When the LaBi₃Ni₄O₁₂ (11̄2) surface (P1, triclinic) is calculated with r2SCAN+U, the surface energy per unit area is 1.01 J m-2.
When ZnGaAsS (R3m, rhombohedral) is calculated with perturbation theory (r2SCAN), the high-frequency dielectric constant used as input to AMSET is 8.0.
Experiment gives As2Te2Se (amorphous) an optical gap of 0.83 eV (298 K, photon energy where absorption coefficient is about 8 cm-1, optical transmission). We ran r2SCAN+rVV10 on As₂Te₂Se (R3̄m, rhombohedral) and found that its computed energy band gap is 0.60 eV.
We ran r2SCAN+DMFT at 600 K with a fixed double counting, paramagnetic, with an assumed rate for phonons on HfCoSi (Pnma, orthorhombic) (remark: with mostly assumed scattering) and found that its DMFT resistivity at 600 K is 107 micro-ohm cm and its DMFT Seebeck coefficient at 600 K is 8.5 μV/K.
We ran r²SCAN on the Li₅Mg₂Ag₅ (100) surface (C2/m, monoclinic) and found that its workfunction is 3.00 eV.
When the Hf₆Zr₃N (331) surface (Cmc2₁, orthorhombic) is calculated with r²SCAN, the surface energy per unit area is 1.97 J m-2.
We ran r2SCAN+rVV10 on Na₂Tl₃Cd₂Te₅ (C2/m, monoclinic) and found that its shear modulus G is 10 GPa and its Young's modulus is 26 GPa.
We ran r2SCAN+rVV10 on Cu₂TiTe₃ (C2/m, monoclinic) (wavelength: 850, thickness: 10) and found that its R at 850 nm is 43 %, its localised surface plasmon Q factor (−ε_1/ε_2) for 850 nm light is 0.00, its perceptual lightness L* is 71, its CIE a* is 0.00, its yellowness (b*) is 0.0 and its C* is 0.0.
We ran r²SCAN on Bi3AsTe6 (R3m) and found that its bulk modulus B is 21 GPa.
When TiNb₅C₅ (C2/m, monoclinic) is calculated with r2SCAN with the coupling to phonons, the linear specific heat coefficient γ_el (r2SCAN, incl. any SOC correction) is 12.49 mJ/(mol K²).
We ran HSE06 with spin-orbit coupling on SrSe3 (Pc) and found that its electron density-of-states effective mass on the n side is 1.28 m₀ and its computed minimum direct gap minus fundamental gap is 0.04 eV.
We ran r2SCAN+U on TiGe2O6 (C2/c) and found that its r2SCAN+U BTE 4ph share of heat-carrying phonon scattering at T = 300 K is 34.3 %.
When Mg₆NiRh₅ (Immm, orthorhombic) is calculated with r2SCAN with the coupling to phonons, the linear specific heat coefficient γ_el (r2SCAN, incl. any SOC correction) is 14.13 mJ/(mol K²).
When Na2Ni3O5 (P-1) is calculated with Boltzmann equation in r2SCAN+U (remark: without scattering by spins), the κ_L,max/κ_L,min at 300 K from the r²SCAN+U phonon BTE is 1.63, the r2SCAN+U BTE phonon thermal conductivity κ_ph in the direction of poorest heat conduction at 300 K is 7.21 W/mK, the κ_l,avg (300 K, phonon BTE, r2SCAN+U) is 9.40 W/mK and the average lattice thermal conductivity at 300 K for a grain size of 20 nm (r2SCAN+U) is 4.03 W/mK.
We ran r²SCAN on Ti₄WIr₃ (I4/mmm, tetragonal) and found that its formation energy from the elements is -0.80 eV atom⁻¹.
When Mn₂SiS₄ olivine is calculated with HSEsol, the formation energy from the elements is -1.04 eV atom⁻¹.
We ran perturbation theory (r2SCAN) on Sr₂Sn (Pnma, orthorhombic) and found that its high-frequency dielectric constant used as input to AMSET is 13.4.
We ran HSE06+D3 on CaSb₂Te₄ (R3̄m, rhombohedral) and found that its computed energy band gap is 0.66 eV.
We ran r2SCAN+rVV10 on Sr₈PtN₄ (R3̄m, rhombohedral) and found that its magnetization M is 0.00 Bohr magnetons per atom.
When PdSO₄ (C2/c, monoclinic) is calculated with r²SCAN, the shear modulus G is 13 GPa and the Young's modulus is 32 GPa.
When Bi₂Fe₂In₂O₉ (Pbam, orthorhombic) is calculated with r2SCAN+U, the maximum magnetic moment on an individual atom is 4.00 μ_B, the μ_0M_s is 0.00 T and the energy of the lowest non-ferromagnetic order relative to the ferromagnetic state is -17 meV per magnetic atom.
We ran phonons alone in r2SCAN, at 300 K on V₂CuC (P6₃/mmc, hexagonal) and found that its electron λ_mfp (300 K, r2SCAN, any SOC correction applied) is 2.7 nm and its electron-phonon resistivity ρ_e-ph at T = 300 K is 38.60 micro-ohm cm.
We ran r²SCAN on the Ba₂GeTe₄ (112̄) surface (P2₁/m, monoclinic) and found that its surface energy per unit area is 0.27 J m-2.
When Ba₂Cu₂S₃ (C2/m, monoclinic) is calculated with r2SCAN with the gap of HSE06, with independent particles, the largest principal refractive index at 1550 nm is 2.48.
Experimentally, TaSi2 (P6422) has a bulk modulus of 192.5 GPa (295 K, resonant ultrasound spectroscopy). When TaSi2 (I4/mmm) is calculated with r²SCAN, the bulk modulus B is 192 GPa.
When the Fe₃B₄ (110) surface (Immm, orthorhombic) is calculated with r²SCAN, the surface energy per unit area is 2.08 J m-2.
We ran RPBE on SrCoGe₃ (I4mm, tetragonal) (compare: mixture) and found that its RPBE band gap is 0.00 eV.
We ran r²SCAN on CaP (Fm3̄m, cubic) and found that its computed energy band gap is 0.00 eV.
We ran G₀W₀@r2SCAN (with r2SCAN's spin-orbit coupling added) on Hf₂ZrN₄ (Cmcm, orthorhombic) and found that its computed smallest direct gap from G0W0 with spin-orbit coupling is 0.94 eV and its computed direct QP gap minus fundamental QP gap (G_0W_0, SOC included) is 0.25 eV.
We ran r²SCAN on the (100) surface of Sr2LaNbO6 (P21/c) and found that its surface energy per unit area is 0.88 J m-2.
When Hf₂MnZn (P4/mmm, tetragonal) is calculated with Meep, on r2SCAN, the WGP ER (λ = 365 nm) is 40.7 dB and the wire-grid transmission for the passed polarisation at 365 nm is 63 %.
In the lab, ZnO (P63mc) shows a band gap of 3.4 eV. We ran HSE on rock-salt ZnO and found that its computed direct band gap is 3.96 eV.